Computed values

| crystal | symmetry | case | functional | remark | result | expt. |
|---|---|---|---|---|---|---|
| ScBAs2 | Cm | -3% biaxial strain parallel to (001) | PBE | - | volume 17 Å³ per atom | - |
| KNbO2S | P4mm | +3% biaxial strain parallel to (001) | PBE | without LO-TO splitting | highest zone-center phonon frequency 462 cm⁻¹ | - |
| InAuSb2 | P-4m2 | - | PBE | - | lowest optical phonon at the zone centre (negative if imaginary) 35.30 cm⁻¹ | - |
| MnCu3 | Pm-3m | - | PBE | not the ground state; doubtful | mean Fermi velocity 3.802 10⁵ m/s | - |
| SnGe2N4 | Imma | +2% biaxial strain parallel to (001) | PBE | - | theoretical smallest direct gap 0.508 eV | - |
| BN | Fmm2 | under uniaxial strain of -2.4% in the [100] direction | r2SCAN+rVV10 | - | volume 9 Å³ per atom | unstrained BN (F-43m): volume 5.91 Å³/atom (diffraction) |
| MnFe3 | P-6m2 | - | PBE | - | formation energy 0.0 eV per atom | - |
| wurtzite CuCl | P63mc | +3% biaxial strain parallel to (0001) | LDA | - | volume 19 Å³ per atom | unstrained CuCl (P63mc): volume 21.25 Å³/atom (diffraction) |
| KBiZr2O6 | P4/mmm | - | mBJ | - | mean electron effective mass 0.61 electron masses | - |
| SnSeTe | - | ultrathin sheet | SevenNet-l3i5 (machine-learned potential) | without LO-TO splitting | highest zone-center phonon frequency 219 cm⁻¹ | - |
| α-BiI | - | initial space group C2/m, form 2 | HSE06@PBE | - | theoretical band gap 0.9 eV | band gap 0.17 eV (roughly, a direct gap, at 80 K, by angle-resolved photoemission, on a single crystal) |
| Rb3Mn2ZnF9 | P63/mmc | - | PBE+U | - | formation energy -2.9 eV per atom | - |
| SiO2 | P1 | +1% biaxial strain parallel to (001) | PBEsol | - | energy relative to the unstrained cell 0.762 meV/atom; mean in-plane stress, positive in tension 0.904 GPa | - |
| 3C-SiC | - | uniaxial strain ∥ [001]: +2.4%, transverse dimensions constant | LDA | - | energy relative to the unstrained cell 6.994 meV/atom; uniaxial stress, positive in tension 9.544 GPa | - |
| Cu2ScGaO4 | P-3m1 | - | LDA | - | lowest optical phonon at the zone centre (negative if imaginary) 54.11 cm⁻¹ | - |
| Al4PSbAs2 | I-4 | +2.4% biaxial strain parallel to (001) | GW (G₀W₀@PBE) | - | theoretical smallest direct gap 1.536 eV | - |
| Pb3ZrTi2O9 | Pmm2 | +3% biaxial strain in the (100) plane, other dimensions held | PET-OMat-S+D3(BJ) (machine-learned potential) | - | energy relative to the unstrained cell 15.05 meV/atom; mean in-plane stress, positive in tension 5.295 GPa | - |
| BiPd | P21/c | - | r²SCAN | - | formation energy -0.3 eV per atom | - |
| ordered Si3.5Ge1.5C2 | Imm2 | -1.5% biaxial strain parallel to (001) | PBEsol | - | longest distance from Ge to its first shell of neighbours 2.337 Å; strain normal to the (001) plane 1.208 % | - |
| Rb2ThF6 | P-62m | - | r²SCAN | - | bulk modulus 47 GPa | - |
| ScMn2Sb2 | P-3m1 | +2.4% biaxial strain parallel to (0001) | r²SCAN | - | density of states within about 0.2 eV of the Fermi level 0.608 states/eV per atom; largest spin moment on one atom 3.889 μB | - |
| ZnCdW2O8 | P2 | -1.6% uniaxial strain along [100] | r²SCAN | - | longest distance from W to its first shell of neighbours 2.102 Å; mean transverse strain 0.563 % | - |
| Ba2ZrTiO6 | Fm-3m | - | PBE | doubtful | hole mass (harmonic mean over directions) 1.167 m_e | - |
| AuAg2 | Fm-3m | - | PBEsol | - | mean Fermi velocity 10.84 10⁵ m/s; elastic constant C11 91.04 GPa; elastic constant C12 98.94 GPa; elastic constant C44 0.14 GPa | - |
| Y3CrCu5 | R-3 | - | PBE | - | net magnetic moment 0.4 μB per atom | - |
| Ca4GeN4 | P21/c | - | PBEsol | - | theoretical smallest direct gap 1.465 eV | - |
| HfSnSe2Te2 | P2/m | - | LDA | - | density of states within about 0.2 eV of the Fermi level 0.441 states/eV per atom | - |
| In4PAs2Sb | Pmm2 | - | MACE-MPA-0 (machine-learned potential) | - | volume 30 Å³ per atom | - |
| BP | - | sheet | HSE06 | - | theoretical smallest direct gap 1.348 eV | - |
| Ga5PAs2Sb2 | R3m | - | PBE | - | formation energy -0.2 eV per atom | - |
| 2H-AuAlO2 | P63/mmc | +0.5% biaxial strain in the (0001) plane | PBEsol | doubtful | lattice constant c 12.25 Å | - |
| LiMo3Se6 | P-3m1 | - | LDA | - | density of states within about 0.2 eV of the Fermi level 0.538 states/eV per atom | - |